Simulation summary

Crystal	Space group	System	measured	Functional	Remark	Result
Zn4TeSeS2	P-4m2	superlattice period 1 + 1	-	PBE	-	elastic stiffness constant C44 37.01 GPa; polycrystalline Poisson's ratio ν (Hill average) 0.292; polycrystalline longitudinal sound velocity 4.476 km/s; shear sound speed (polycrystalline) 2.428 km/s; Debye temperature derived from elastic moduli 282.8 K
InGaSeTe	-	sheet, two layers, parallel, Se over Ga	-	PBE+D3(BJ)	doubtful	CBM depth below vacuum 3.75 eV
NiCoB2	Amm2	-	-	SCAN	-	mean density of states in a window of roughly ±0.4 eV centred on E_F 0.426 states/eV per atom
WSSe	-	sheet, bilayer, 0° twist, Se at the hollow site	-	vdW-DF	-	binding energy per unit area between the two layers 0.306 J/m²
MoGeSi	I4mm	-	-	r2SCAN+rVV10	-	mean density of states in a window of roughly ±0.4 eV centred on E_F 0.129 states/eV per atom
NbSe2	-	sheet, bilayer, parallel stacking, Se over Se	-	PBE+D3(BJ)	-	unit-cell parameter a 3.424 Å; ⟨d_NN⟩ 2.593 Å; height difference Δz between the highest and lowest atoms 10.11 Å; interlayer separation d (center to center) 6.737 Å
GaInNAs	P3m1	-	-	WC	-	mean density of states in a window of roughly ±0.4 eV centred on E_F 0.300 states/eV per atom
SnIn5AgCu	P4mm	superlattice period 1 + 1	-	revTPSS	-	mean density of states in a window of roughly ±0.4 eV centred on E_F 0.390 states/eV per atom
Mg3CdSe2S2	Pm	superlattice period 2 + 2	-	TPSS	-	m_e* 0.21 mₑ
Zn4Ni2PtPd	Pmmm	superlattice period 2 + 2	-	MACE-MPA-0 (machine-learned potential)	-	volume 13.4 Å^3/atom
NbScO4	Cmmm	-	NbScO4 (monoclinic wolframite-type, P2/c): band gap = 4.8 eV (powder, UV-vis diffuse reflectance)	HSE06	-	calculated energy band gap 3.56 eV
NbWSe2Te2	P3m1	-	-	PBE+D3(BJ)	-	ρ 8.462 g/cm3; ⟨d_NN⟩ 2.630 Å; unit-cell parameter a 3.456 Å; c 13.09 Å; average distance from Se to its 3 nearest neighbors 2.568 Å
GaNiZn2Sb2	P-4m2	1 + 1 superlattice	-	PBEsol	-	ρ 7.167 g/cm3; ⟨d_NN⟩ 2.584 Å; unit-cell parameter a 4.239 Å; c 6.483 Å; average distance from Ni to its 8 nearest neighbors 2.557 Å; average distance from Ga to its 8 nearest neighbors 2.788 Å
WSeTe	-	sheet	-	HSE06@PBE	doubtful	ionization potential (IP) 4.77 eV
Sn2Ni3Sb2	Cm	-	-	PET-OMat-S (machine-learned potential)	-	isotropic shear modulus μ (Hill approximation) 41.15 GPa; E_Hill 108.3 GPa; maximum phonon frequency at Γ (simulation cell) 237.3 cm⁻¹; polycrystalline Poisson's ratio ν (Hill average) 0.316; polycrystalline longitudinal sound velocity 4.256 km/s; shear sound speed (polycrystalline) 2.208 km/s
BiNaTeSe	P3m1	superlattice period 1 + 1	-	GW (G0W0 from LDA)	-	calculated energy band gap 1.46 eV